DFT results

formula & space group & system & functional & computed E$_{g}$ [eV] & experimental value \\
\hline
CaGeN & No. 129 & [001] axis strained uniaxially by +3% & HISS & 0.0 & - \\
gamma-TaNO & - & - & mBJ & 3.4 & band gap = 2.03 eV (powder, optical) \\